Compound & Space group & Case & Method & Remark & Result & experiment \\
\hline
Sc3Ru2Cd & P4/mmm, #123 & - & PET-OMAD-S (machine-learned potential) & - & heat of formation -0.54 eV/atom & - \\
In2Al3As3P2 & Imm2, #44 & at 8 GPa & CHGNet 0.3.0 (machine-learned potential) & - & V/N 22.1 Å³ per atom & - \\
Cd2SnO4 & C2/m, #12 & - & DFT-PBEsol & without LO-TO splitting & top zone-centre optical mode 625 1/cm & - \\
rh-In2O3 & - & -0.75% biaxial strain in the (11-20) plane & DFT-PBEsol & without LO-TO splitting & top zone-centre optical mode 596 1/cm & In2O3 (R-3c): highest zone-centre phonon 590 cm⁻¹ (the highest Raman-active mode, of Eg symmetry, at room temperature, by Raman scattering, on a powder) \\
MnHfO3 & R-3, #148 & - & vdW-DF-cx & - & magnetic moment 0.00 Bohr magnetons per atom & - \\
MnCoNi4 & Pmm2, #25 & at 20 GPa & PET-OMat-S (machine-learned potential) & - & lowest zone-centre optic mode frequency (negative when imaginary) 126.0 1/cm & - \\
trigonal Ti2C & R-3m, #166 & - & LAK & - & V/N 13.5 Å³ per atom & - \\
BaSrCu4O4 & I-4m2 & - & DFT-PBEsol & doubtful & unit cell dimension c 9.864 Å & - \\
LaScNi4In2 & P-6m2 & - & DFT-r2SCAN & - & V/N 17.7 Å³ per atom & - \\
ScRhNiLi & F-43m, #216 & - & HSEsol & - & theoretical band gap 0.00 eV & - \\
Si5Sn & P3m1 & - & DFT-r2SCAN & doubtful: the gap is so narrow that the bands may be inverted & CBM effective mass 0.28 m_0 & - \\
In2B3N5 & I-4m2, #119 & at 2 GPa & DFT-HSE06 & - & theoretical min. direct gap 1.797 eV & - \\
β-cristobalite SiO2 & I-42d, #122 & +1.2% shear strain between [110] and [001] & r2SCANh & - & theoretical min. direct gap 7.424 eV & unstrained SiO2 (P42/mnm): optical gap 8.75 eV (single crystal, 290 K, optical absorption threshold) \\
RhAsSe & P2_13, #198 & - & GW (G₀W₀@r2SCAN) & - & theoretical band gap 1.66 eV & - \\
V4PdSi5 & P4/mmm, #123 & - & PET-MAD-S 1.6 (machine-learned potential) & - & lowest zone-centre optic mode frequency (negative when imaginary) -28.31 1/cm & - \\
SiSe2 & Pa-3, #205 & - & PET-OMat-S (machine-learned potential) & doubtful: it includes the strain energy of another functional's geometry & E − E(I-42d) 445.0 meV atom⁻¹ & - \\
Li2SnI6 & R-3 & - & DFT (LDA) & - & lowest zone-centre optic mode frequency (negative when imaginary) 55.23 1/cm & - \\
BaSiO3 & R-3m, #166 & -4.5% uniaxial strain along [1-100] & r2SCAN+D4 & - & lowest zone-centre optic mode frequency (negative when imaginary) 114.2 1/cm; mean high-frequency relative permittivity 3.688; static refractive index n(0) averaged over directions 1.920 & unstrained BaSiO3 (P212121): refractive index 1.67 \\
antifluorite Mg2Si & - & +2% biaxial strain in the (111) plane & DFT-r2SCAN & - & lowest zone-centre optic mode frequency (negative when imaginary) 253.3 1/cm & - \\
HfCoGe2 & P4/nmm & +1.5% biaxial strain in the (110) plane & DFT (LDA) & - & theoretical band gap 0.00 eV & - \\
AgCuSn & Cc, #9 & on the lattice of AgCuAl & DFT-PBEsol & - & room-temperature resistivity 7.4 μΩ-cm & - \\
MnO & Cmc2_1, #36 & -3% biaxial strain in the (001) plane, other dimensions held & TASK & - & highest spin magnetic moment among all atomic sites 4.454 μ_B & unstrained MnO (phase not stated): ordered moment 4.58 μB (for Mn, type-II antiferromagnetic phase) \\
Hf6CdAg5 & Cmm2, #35 & - & DFT (LDA) & - & DOS within ~0.4 eV of EF 0.498 states/eV per atom & - \\
TiV3Ru4 & P4/mmm & - & AM05 & - & DOS within ~0.2 eV of EF 1.322 states/eV per atom & - \\